DFT results

| Compound | Symmetry | Case | Functional | Remark | Result | measured |
|---|---|---|---|---|---|---|
| hexagonal ordered ScTe0.5Se0.5 | P-6m2, No. 187 | +4.5% uniaxial strain along [0001], other dimensions held | PET-OMAD-S (machine-learned potential) | - | elastic strain energy 15.94 meV atom⁻¹; uniaxial stress σ (positive in tension) 5.095 GPa | - |
| orthorhombic NiAg2W | Pmmm, No. 47 | - | EAM (force field) | - | average volume per atom 16.1 Å³ per atom | - |
| B2 AlRh | Pm-3m, No. 221 | -2% biaxial strain in the (110) plane | DFT-r2SCAN | - | lowest zone-center optical phonon frequency (negative if imaginary) 280.0 cm-1 | - |
| hexagonal Ga3Cu2La | P6/mmm, No. 191 | -1.6% biaxial strain in the (10-10) plane | HISS | - | electronic DOS in a window of about ±0.2 eV centered on the Fermi energy 0.229 states/eV per atom; average in-plane normal stress (+ tensile, − compressive) -2.401 GPa | - |
| tetragonal SnAg2MgS4 | P-42m, No. 111 | -3% biaxial strain in the (001) plane, other dimensions held | DFT-HSE06 | without LO-TO splitting | highest optical phonon frequency at Γ 383 cm-1 | - |
| L12 Rh3Nb | - | -1.5% biaxial strain in the (110) plane | r2SCAN-L | - | average volume per atom 14.4 Å³ per atom | unstrained Rh3Nb (Pm-3m): volume 14.43 Å³/atom (diffraction) |
| trigonal Al2TaTi5C4 | P3m1, No. 156 | - | HSE12s | - | electronic DOS in a window of about ±0.4 eV centered on the Fermi energy 0.253 states/eV per atom | - |
| rhombohedral Ga4CdP4Se | R3m, No. 160 | - | DFT-r2SCAN | - | calculated VBM–CBM gap 1.68 eV | - |
| tetragonal Pd2HfLa | P4/mmm, No. 123 | - | DFT-r2SCAN | - | ΔHf -0.70 eV/atom | - |
| tetragonal Sn2Mg2Sr | I4/mmm, No. 139 | +2.4% uniaxial strain along [110] | DFT-r2SCAN | - | average volume per atom 28.4 Å³ per atom | - |
| monoclinic ordered Sn2.5Si0.5N4 | Pm, No. 6 | - | DFT-r2SCAN | - | mean Si–neighbor distance (4 nearest neighbors) 1.811 angstrom; mean Sn–neighbor distance (4 nearest neighbors) 2.034 angstrom | - |
| trigonal Ta2SrO6 | P-31m, No. 162 | - | DFT-r2SCAN | - | second-order elastic constant C33 100.1 GPa; second-order elastic constant C44 39.50 GPa; νH 0.305; longitudinal sound speed in the polycrystalline material 4.923 km/s; transverse elastic wave velocity in the polycrystal 2.610 km/s; θD^el 356.2 K | - |
| cubic NaRb2AsF6 | Fm-3m, No. 225 | - | DFT (LDA) | - | average high-frequency dielectric constant 2.442; directionally averaged long-wavelength refractive index 1.563; Δn (ne − no) 0.000 | - |
| tetragonal ordered ZrCuGe0.5Si0.5Sb | P-4m2, No. 115 | - | r2SCAN+D3(BJ) | - | electronic DOS in a window of about ±0.2 eV centered on the Fermi energy 0.186 states/eV per atom | - |
| tetragonal AlCu3 | I4/mmm, No. 139 | - | DFT-PBEsol | - | phonon-limited basal-plane resistivity at 300 K 4.280 μΩ-cm; phonon-limited resistivity along the c axis at 300 K 4.841 μΩ-cm; electron-phonon coupling constant λ 0.278; conduction-electron mean free path at 300 K 17.39 nm | - |
| Sn2PbSSeTe | I4mm | - | MACE-MPA-0 (machine-learned potential) | - | average volume per atom 29.6 Å³ per atom | - |
| hexagonal AlRuHf4C2 | P-6m2, No. 187 | - | PET-OMat-S (machine-learned potential) | - | second-order elastic constant C44 69.52 GPa; νH 0.268; longitudinal sound speed in the polycrystalline material 4.842 km/s; transverse elastic wave velocity in the polycrystal 2.724 km/s; θD^el 358.1 K | - |
| wurtzite CdSe | - | - | BEEF-vdW | - | average volume per atom 30.6 Å³ per atom | volume 28.05 Å³/atom (diffraction) |
| trigonal Ni3Ti2ZrSi3 | P3m1, No. 156 | - | DFT-PBEsol | doubtful | hole eff. mass (directional harmonic avg.) 1.165 mₑ | - |
| Cu3BiS4 | I-42m | - | WC | - | electronic DOS in a window of about ±0.4 eV centered on the Fermi energy 0.588 states/eV per atom | - |
| triclinic SnCoCl5F | P1, No. 1 | at 2 GPa | DFT-HSE06 | - | lowest zone-center optical phonon frequency (negative if imaginary) 87.95 cm-1 | - |
| rhombohedral Ir3CoTa2 | R-3m, No. 166 | - | AM05 | - | ΔHf -0.30 eV/atom | - |
| cubic FeLaO3 | Pm-3m, No. 221 | - | DFT-r2SCAN | without LO-TO splitting | highest optical phonon frequency at Γ 625 cm-1 | FeLaO3 (Pnma): highest zone-centre phonon 642 cm⁻¹ (at 80 K, by Raman scattering, on a powder) |
| Mg2CdSe3 | Cmc21 | - | PET-OMAD-S (machine-learned potential) | - | ΔHf -1.00 eV/atom | - |
| cubic RhNb3 | Fm-3m, No. 225 | - | HISS | - | electronic DOS in a window of about ±0.2 eV centered on the Fermi energy 0.439 states/eV per atom; mean Fermi velocity ⟨vF⟩ 4.127 10⁵ m/s | - |
| trigonal ordered Sc0.5Ga0.5N | P3m1, No. 156 | -1.5% uniaxial strain along [1-100] | DFT-r2SCAN | - | average volume per atom 12.9 Å³ per atom | - |
| tetragonal Lu4CNO2 | I4/mmm, No. 139 | - | r2SCAN+rVV10 | - | electronic DOS in a window of about ±0.2 eV centered on the Fermi energy 0.154 states/eV per atom | - |
| tetragonal CoZn2MnSe4 | P-42m, No. 111 | - | PBEsol+DMFT | - | highest long-lived on-site d-electron moment in the paramagnetic (PM) phase 4.688 μ_B; maximum equal-time d-shell moment 4.720 μ_B | - |
| orthorhombic In2AlY6Mg3 | Immm, No. 71 | - | DFT-r2SCAN | - | calculated VBM–CBM gap 0.00 eV | - |
| wolframite WNiO4 | - | +2% biaxial strain in the (001) plane | DFT-HSE06 | not the ground state; without LO-TO splitting | highest optical phonon frequency at Γ 900 cm-1 | unstrained WNiO4 (wolframite, monoclinic, P2/c): highest zone-centre phonon 891 cm⁻¹ (powder, Raman) |
| monoclinic NbLaBa2O6 | C2/m, No. 12 | -1% uniaxial strain along [010] | DFT-r2SCAN | without LO-TO splitting | highest optical phonon frequency at Γ 767 cm-1 | - |
| tetragonal In2Cu2Sr | I4/mmm, No. 139 | - | DFT-PBEsol | - | resistivity ρ at 300 K 10.6 μΩ-cm | - |